First-principles data

DFT (PBEsol) run on trigonal chromium(III) telluride [P-31c, trigonal], +3% equibiaxial strain in (0001) finished: spin polarization near the Fermi level = 61.57 %, largest atomic spin magnetic moment = 3.090 μB, total energy per atom referenced to zero strain = 11.60 meV per atom, direction-averaged in-plane stress σip (positive for tension) = 2.553 GPa [experiment: unstrained Cr2Te3 (trigonal, Cr-deficient NiAs-type, P-31c): ordered moment 2.6 μB (for Cr, neutron diffraction)]